DFT results

rhombohedral LiNbO3 (R3c)
functional: DFT (PBEsol)
remark: of the electrons alone, at long wavelengths
index of refraction (n): 2.33
optical anisotropy Δn: 0.0397
measured: refractive index = 2.2 (at 1060 nm, 298 K), size of the birefringence = 0.0919 (single crystal, at 600 nm)

fluorite CdF2 (Fm-3m)
functional: revPBE
calculated direct band gap: 3.54 eV
measured: smallest direct gap = 8.4 eV

rock-salt CaSe (Fm-3m)
functional: DFT (PBEsol)
high-frequency dielectric constant: 5.84
measured: electronic permittivity = 5.04 (rock-salt)

monoclinic GaTe
functional: B3LYP
remark: it relaxed far from the starting structure
E_form: -0.52 eV/atom
measured: formation enthalpy = -78.8 kJ/mol (298 K, calorimetry)